Calculated properties

Co2BaO6 (P-31m, #162) was studied in PBEsol+SOC, where its net moment equals 0.4 μB per atom.

InS (R-3m, #166) was studied in PET-OMAD-S+D3(BJ) (machine-learned potential) (remark: without LO-TO splitting), where its top optical phonon equals 300 cm⁻¹. When InS (Pnnm) is measured, the highest zone-centre phonon is 317.6 cm⁻¹ (single crystal, 300 K, Raman scattering).

GeSiN2O (Cm, #8) was studied in DFT-HSE06, where its calculated band gap equals 5.4 eV.

Ge3SiO8 (R-3, #148) was studied in DFT-PBEsol, where its volume equals 8 Å³ per atom.

Within r2SCAN+rVV10, TiZrTe4 (P2/m, #10) ((100) biaxial strain, ε∥ = +2.4%, ε⊥ = 0) is found to have a density of states within about 0.2 eV of the Fermi level of 0.318 states/eV per atom.

Ca4LiP3N6 (Im-3m, #229) was studied in DFT-PBEsol, where its Poisson's ratio (Hill average) equals 0.265, its longitudinal speed of sound in a polycrystal equals 6.488 km/s, its transverse speed of sound in a polycrystal equals 3.669 km/s and its elastic Debye temperature equals 499.8 K.

SnSi3 (P-6m2, #187) was studied in DFT-PBEsol, where its density of states within about 0.2 eV of the Fermi level equals 0.126 states/eV per atom, its shear modulus (Hill average) equals 39.33 GPa, its Young's modulus (Hill average) equals 100.2 GPa, its elastic constant C11 equals 124.1 GPa, its elastic constant C12 equals 57.51 GPa and its elastic constant C13 equals 33.14 GPa.

Within DFT-r2SCAN, K3CsCl4 (Cmmm, #65) (remark: without LO-TO splitting) is found to have a top optical phonon of 161 cm⁻¹.

In2AgNiPd (P3m1, #156) was studied in MACE-MPA-0 (machine-learned potential), where its energy of formation equals -0.2 eV per atom.

Cu5LaF8 (I-4m2, #119) was studied in PET-MAD-S 1.6 (machine-learned potential), where its lowest optical phonon at the zone centre (negative if imaginary) equals -46.80 cm⁻¹.

Within DFT-r2SCAN, Ga2Se3 (I41md) is found to have a calculated smallest direct gap of 2.289 eV. Measurements on Ga2Se3 (α, sphalerite, F-43m) find a smallest direct gap of 2.1 eV.

PtGeSTe (C2/m, #12) was studied in DFT-PBEsol, where its energy of formation equals -0.2 eV per atom.

Ag3GeS4 (I-42m, #121) was studied in DFT-HSE06, where its volume equals 23 Å³ per atom.

Within DFT-r2SCAN, NiRu3Hf2 (R-3m, #166) is found to have an energy of formation of -0.4 eV per atom.

Cu3PS4 (I-42m) was studied in DFT (LDA), where its mean electron mass equals 0.52 electron masses.

Within MS-B86bl, VYB4 (P6/mmm, #191) is found to have a density of states within about 0.2 eV of the Fermi level of 0.208 states/eV per atom.